Simulation summary

| Crystal | Symmetry | Case | expt. | Theory | Remark | Result |
|---|---|---|---|---|---|---|
| monoclinic Co2Pt3Ni intermetallic | C2/m, no. 12 | -1% biaxial strain in the (001) plane | - | EAM (force field) | - | V/N 12.7 Å³ per atom |
| cubic ordered InSe0.75S0.25 | Pm-3m, no. 221 | - | - | LDA | - | theoretical bandgap energy 0.00 eV |
| orthorhombic Al3PAsSb | Imm2, no. 44 | - | - | PBEsol | - | E_form -0.33 eV/atom |
| rhombohedral yttrium gallium sulfide (YGaS3) | R3c, no. 161 | at 0.5 GPa | - | PBE | - | theoretical Eg (direct) 2.366 eV |
| tetragonal Ca2SbTaO6 | I4/m, no. 87 | at 4 GPa | - | r2SCAN+D3(BJ) | - | V/N 13.1 Å³ per atom |
| tetragonal hafnium zirconium oxide (Hf2ZrO6) | I4/mmm, no. 139 | at 12 GPa | - | r2SCAN | - | conduction-band effective mass 0.97 m0 |
| monoclinic ordered Sn0.75Ge0.25 | C2/c, no. 15 | - | - | PBEsol | - | a 6.236 Å; cell parameter along the b axis 16.01 Å; c-axis lattice parameter 4.246 Å; calculated density 7.182 g/cm³; average distance from each atom to its closest neighbor 2.854 Å; lattice angle β of the conventional cell 110.7 deg |
| trigonal Al4Te2SeS | P3m1, no. 156 | - | - | PBE+D3(BJ) | - | hole eff. mass (directional harmonic avg.) 0.377 m0 |
| tetragonal SiPb | I-4m2, no. 119 | - | - | r2SCAN | - | V/N 24.3 Å³ per atom |
| orthorhombic indium sesquitelluride | Immm, no. 71 | - | In2Te3 (F-43m): formation enthalpy = -45.8 kcal/mol (298 K) | PET-OMat-S (machine-learned potential) | doubtful: it includes the strain energy of another functional's geometry | E_form -0.23 eV/atom |
| Sr2MnFeO6 | Fm-3m | at 5 GPa | - | PBEsol | - | net magnetic moment μ 0.68 μB per atom |
| tetragonal zirconium molybdenum carbide (ZrMoC2) | P4/mmm, no. 123 | - | - | r2SCAN | - | DOS near EF (about ±0.2 eV) 0.394 states/eV per atom; ⟨vF⟩ 6.722 10⁵ m/s |
| monoclinic SnGeSi4N8 | Pm, no. 6 | +1.5% biaxial strain in the (001) plane | - | PBE | - | V/N 12.1 Å³ per atom |
| orthorhombic potassium manganese sulfide (K2MnS2) | Ibam, no. 72 | -0.8% uniaxial strain along [100] | - | MACE-MPA-0+D3(BJ) (machine-learned potential) | - | strain-induced change in total energy 0.104 meV per atom; longitudinal stress in uniaxial tension (+) or compression (−) -0.159 GPa |
| high-temperature clinoenstatite (magnesium metasilicate) | - | - | MgSiO3 (enstatite, Pbca): band gap = 8.8 eV (300 K, normal-incidence specular reflectance) | PBE | - | theoretical Eg (direct) 4.768 eV |
| zinc-blende cadmium(II) telluride | - | on the lattice of HgTe | unstrained CdTe (zinc blende, F-43m): band gap = 1.5 eV | PBE0 | - | theoretical bandgap energy 2.27 eV |
| tetragonal hafnium niobium carbide (Hf3Nb2C5) | I4/mmm, no. 139 | - | - | PET-MAD-S 1.6 (machine-learned potential) | - | frequency of the lowest Γ-point optical mode (negative values denote imaginary frequencies) 86.46 1/cm |
| cubic Ag2O | Pn-3m | -0.8% uniaxial strain along [110] | unstrained Ag2O (Pn-3m): highest zone-centre phonon = 540 cm⁻¹ (powder, 300 K, far-infrared absorption) | PBE | without LO-TO splitting | ω_max(Γ) 516 1/cm |
| Zr2SiGeO8 | Pmmm | -0.5% biaxial strain in the (010) plane | - | PBEsol | - | hole eff. mass (directional harmonic avg.) 2.364 m0; strain-induced change in total energy 1.042 meV per atom; ⟨σ∥⟩ (tension positive) -2.960 GPa |
| trigonal hafnium titanium carbide (Hf2TiC3) | P-3m1, no. 164 | +1.5% biaxial strain in the (0001) plane | - | LDA (VWN) | - | DOS near EF (about ±0.2 eV) 0.155 states/eV per atom |
| face-centered cubic gold | - | - | shear modulus = 27 GPa (fcc), Young's modulus = 78.5 GPa (fcc, hard-drawn metal), C11 = 190 GPa (fcc, 298 K), C12 = 163 GPa (single crystal, 300 K) | PBE | - | DOS near EF (about ±0.2 eV) 0.294 states/eV per atom; ⟨vF⟩ 13.13 10⁵ m/s; polycrystalline shear modulus in the Voigt-Reuss-Hill approximation 20.52 GPa; Young's modulus E in the Hill approximation 58.82 GPa; C11 161.6 GPa; C12 138.3 GPa |
| zinc-blende aluminum monophosphide | F-43m, no. 216 | -0.75% uniaxial strain along [001] | unstrained AlP (F-43m): smallest direct gap = 3.6 eV (298 K) | HSE06 | - | theoretical Eg (direct) 4.328 eV |
| hexagonal manganese platinum germanide (MnPtGe) | P63/mmc, no. 194 | spins alternating (0001) planes | - | PBE | - | DOS near EF (about ±0.4 eV) 0.664 states/eV per atom; largest atomic spin magnetic moment 3.645 μB; ΔE vs. FM start 56.38 meV per Mn atom |
| trigonal Ge2SbAsTe5 | P3m1, no. 156 | -0.8% uniaxial strain along [1-100] | - | rev-vdW-DF2 | - | a 4.189 Å; c-axis lattice parameter 16.92 Å; calculated density 6.297 g/cm³; average distance from each atom to its closest neighbor 2.924 Å; shortest Sb–X distance (X in the first shell) 2.995 Å; maximum first-shell bond length around antimony 3.188 Å |